Calculated properties

VW2Se4Te2 [P3m1] by HSE06 => max. atomic spin moment ms 1.309 Bohr magnetons
CaRuO4 [I41/amd] by r²SCAN => max. atomic spin moment ms 1.072 Bohr magnetons, median optical excitation energy 5.538 eV
HfVS4 [P-3m1] by HSE06+D3(BJ) => max. atomic spin moment ms 1.102 Bohr magnetons
NpI3 (neptunium triiodide), 2D form by PBEsol+SOC => max. atomic spin moment ms 3.630 Bohr magnetons, maximum magnitude of the site-projected orbital moment 3.998 Bohr magnetons
La3V2O7 [I4/mmm] by AM05+SOC (remark: not the ground state; doubtful: differences from other cells or methods may come from unequal k-meshes, smearings or other settings) => max. atomic spin moment ms 1.233 Bohr magnetons
BaMnCO3F2 [P63/m], FM ordering by PBE0-1/3 => max. atomic spin moment ms 4.380 Bohr magnetons
alpha-MnMoO4-type chromium vanadate, pressure: 4.5 GPa by HSE06 => max. atomic spin moment ms 2.809 Bohr magnetons [expt.: CrVO4 (Cmcm) at ambient pressure: ordered moment 2.1 μB (powder, for Cr, 4.2 K, low-resolution neutron diffraction)]
Sc2MnMoO6 [R3] by HSE06 (remark: doubtful: the run may have ended in a false, metastable or unconverged electronic or spin state) => max. atomic spin moment ms 4.493 Bohr magnetons
MnMoO4 [P4/nbm] by vdW-DF2 (remark: not the ground state) => max. atomic spin moment ms 4.462 Bohr magnetons
Ca2Co2CuO5 [Amm2], (001) biaxial strain, ε = +2% by HSE06 (remark: doubtful: the result may owe much to the strain of another method's geometry) => max. atomic spin moment ms 2.648 Bohr magnetons
C12H20CoN2O12 [C2/m], pressure: 2 GPa by optB88-vdW => max. atomic spin moment ms 2.650 Bohr magnetons
SrMnSb2 [P4/nmm], (001) plane strained biaxially by +1.5%, remaining dimensions unchanged by SCAN+rVV10 => max. atomic spin moment ms 4.111 Bohr magnetons, E_strained − E_unstrained 4.758 meV per atom, half-trace of the in-plane stress tensor (compression negative) 1.750 GPa [expt.: unstrained SrMnSb2 (orthorhombic Pnma): ordered moment 4 μB (single crystal, for Mn, 80 K, single-crystal neutron diffraction)]
FeI3 (iron(III) iodide) [R-3] by rVV10 => max. atomic spin moment ms 0.939 Bohr magnetons
Ru2Ir9Co [P4/mmm] by LDA (VWN) (remark: doubtful) => max. atomic spin moment ms 0.252 Bohr magnetons
BaTaRhO6 [P312] by SCAN0 => max. atomic spin moment ms 1.256 Bohr magnetons
K2AgMnBr6 [C2/m], alternating spin-up and spin-down (110) planes by PBEsol => max. atomic spin moment ms 3.761 Bohr magnetons, energy referenced to the solution from a ferromagnetic initial guess 56.36 meV per Mn atom